Simulation summary

| compound | symmetry | case | experiment | functional | remark | calculated band gap [eV] |
|---|---|---|---|---|---|---|
| MgCdO2 | I-42d | - | - | HSE06 hybrid DFT | - | 2.65 |
| Hf2Ti2N3 | C2/m | - | - | DFT (PBEsol) | - | 0.00 |
| MgCdSi2P4 | I-42m | - | - | HSE06 with spin-orbit coupling | - | 1.42 |
| Nd3S2Br5 | Pnma | - | - | GW (G0W0 from r²SCAN) | 4f levels left out | 4.75 |
| BaAl4O7 | Pnma | - | - | HSE06 hybrid DFT | - | 6.03 |
| CsMn(SCN)3 | P2_1/c | - | - | HSE06 hybrid DFT | - | 4.17 |
| CaHg7Zn24S32 | Cm | - | - | r²SCANh | - | 2.49 |
| SrAg8Cd3Zn12Ga8S32 | P1 | - | - | r²SCANh | - | 2.69 |
| Ca2BiScO6 | P2_1/c | - | - | HSE06 hybrid DFT | - | 3.73 |
| NaSbBr4 | P2/c | - | - | r²SCAN+rVV10 | - | 2.91 |
| Ba2CdSe3 | Pnma | - | - | HSE06 hybrid DFT | - | 2.58 |
| Ba3SrZr4O12 | I4/mmm | - | - | HSE06 hybrid DFT | - | 4.72 |
| TaV2O6 | P1 | - | - | HSE06 hybrid DFT | - | 2.12 |
| CaTi4N6 | Cmcm | - | - | HSE06 hybrid DFT | - | 1.09 |
| HoRhIn | P-62m | - | - | DFT (PBEsol) | 4f levels left out | 0.00 |
| scheelite-type yttrium orthoarsenate | - | - | - | HSE06 hybrid DFT | - | 6.14 |
| Cs8Cd8MnIn7F48 | P-1 | - | - | HSE06 hybrid DFT | - | 4.22 |
| InSb3S6 | Cmc2_1 | non-spin-polarized | - | HSE06+D3 | - | 1.99 |
| TiV2WSb4O20 | P2 | - | - | r²SCAN+rVV10 | - | 1.15 |
| BaGe2O5 (barium digermanate) | Cmce | - | - | HSE06 hybrid DFT | - | 3.98 |
| ZnAlAsSe | R3m | start: r²SCAN | - | GW (G0W0 from r²SCAN) | - | 2.76 |
| Cd3Zn2TeSe4 | Cm | - | - | HSE06 hybrid DFT | - | 1.61 |
| Sr3Zr2O7 | I4/mmm | - | - | DD-r²SCANH with spin-orbit coupling | - | 5.90 |
| Ga2VO4 | P4122 | - | - | HSE06 hybrid DFT | - | 1.20 |
| Cu2ZnSnSeS3 | P1 | - | - | HSE06 hybrid DFT | - | 1.16 |
| Y2MgTe4 | Fd-3m | - | - | G0W0 with spin-orbit coupling | - | 1.67 |
| PbBi12O20 sillenite | - | - | - | HSE06 hybrid DFT | - | 3.08 |
| shortite Na2Ca2(CO3)3 | - | - | optical gap 6.05 eV (powder, UV cutoff edge in diffuse reflectance) | HSE06 hybrid DFT | - | 6.74 |
| Sr3MgSe4 | P4/mmm | - | - | HSE06 hybrid DFT | - | 2.78 |
| PbMgI4 | P2/m | - | - | HSE06 hybrid DFT | - | 3.34 |
| K2Ag2SnSe4 | P2/c | - | K2Ag2SnSe4 (monoclinic): band gap 1.8 eV (single crystal) | HSE06 hybrid DFT | - | 1.81 |
| InSiTe3 | P-31m | - | - | G0W0 with spin-orbit coupling | - | 0.94 |